crystal  symmetry  theory  volume [Å³ per atom]  measured
BaAl$_{3}$Si$_{3}$  Pm-3n  r2SCAN meta-GGA  24.4  -
KV$_{2}$SiO$_{6}$  Cc  r2SCAN+U  12.3  -
MgZn$_{2}$P$_{2}$  P-3m1  DFT (PBE)  17.6  -
Bi$_{2}$PtO$_{2}$Br$_{4}$  C2/m  r2SCAN+rVV10  22.9  -
Ba2LaBiO6  R-3  HSE06 hybrid DFT  16.9  -
GeSbI2  P-3m1  r2SCAN+rVV10  35.5  -
CrCoB  Ima2  DFT (PBE)  8.9  -
KU$_{2}$Se$_{6}$  Immm  r2SCAN meta-GGA  27.8  volume = 27.17 Å³/atom (153 K, diffraction)